Computed values

orthorhombic O3RuSr, -1.2% equibiaxial strain in (100) by PBEsol => atomic volume 11.8 A^3/atom [experiment: unstrained O3RuSr (Pnma): volume 12.08 Å³/atom (diffraction)]
BSb in Fmm2 by LDA => atomic volume 22.1 A^3/atom
TiW4 intermetallic in Fmmm, +0.8% equibiaxial strain in (001) by PBEsol => atomic volume 15.8 A^3/atom
niobium titanium molybdenum oxide Nb2TiMoO8 in Pmmm by PBEsol => atomic volume 11.2 A^3/atom
lithium niobium oxide LiNbO3 in Amm2 by PBEsol => atomic volume 12.3 A^3/atom [experiment: LiNbO3 (R3c): volume 10.55 Å³/atom (diffraction)]
Ge3N8Si2Sn in Pm, +1% equibiaxial strain in (001) by PBEsol => atomic volume 12.5 A^3/atom
InAl3Sb4 in Amm2 by PET-MAD-S 1.6 (machine-learned potential) => atomic volume 30.8 A^3/atom
CaO6PbSrTi in I-4, -2.25% equibiaxial strain in (001) by MACE-MPA-0 (machine-learned potential) => atomic volume 13.0 A^3/atom
B2LaO6Sc in R-3, ε_[11-20] = -1.5%, uniaxial by r²SCAN => atomic volume 11.8 A^3/atom
ordered ZnS0.5Se0.5 in P-4m2 by vdW-DF-cx => atomic volume 21.0 A^3/atom
lead tin oxide PbSnO2 in P4mm, ε_[110] = +1.5%, uniaxial by rev-vdW-DF2 => atomic volume 19.1 A^3/atom
HfCu intermetallic in Cm by PET-OMAD-S (machine-learned potential) => atomic volume 16.4 A^3/atom
ordered Ge0.75Si0.25O2 in Immm by rigid-ion Morse (force field) => atomic volume 9.1 A^3/atom
In2GaAs2Sb in P3m1 by LDA => atomic volume 28.1 A^3/atom
CNi3Pb in Pm-3m by r²SCAN => atomic volume 12.0 A^3/atom
AsIn3Sb2 in P3m1, +1% equibiaxial strain in (0001) by SevenNet-0 (machine-learned potential) => atomic volume 34.5 A^3/atom
tin carbide SnC in R3m by rev-vdW-DF2 => atomic volume 17.4 A^3/atom
lithium lutetium indium oxide Li2LuInO4 in I-4m2 by PBEsol (remark: doubtful) => atomic volume 11.2 A^3/atom
GeO4Pb in Cmmm by PBE => atomic volume 12.0 A^3/atom
CuPt-ordered Ga0.5Al0.5As by GFN1-xTB (tight binding) => atomic volume 22.8 A^3/atom
lithium calcium tantalum oxide Li2CaTa2O7 in I4/mmm by MACE-MPA-0 (machine-learned potential) => atomic volume 12.2 A^3/atom
Pb2ZrSnO6 in P4mm, +1% biaxial strain in the (110) plane by PET-MAD-S 1.6 (machine-learned potential) => atomic volume 14.4 A^3/atom
NiCu2Al intermetallic in P2/m, +1.2% equibiaxial strain in (010) by PBEsol => atomic volume 11.9 A^3/atom
lead aluminum bismuth oxide Pb2AlBiO6 in Fm-3m, at 4 GPa by SevenNet-l3i5 (machine-learned potential) => atomic volume 12.9 A^3/atom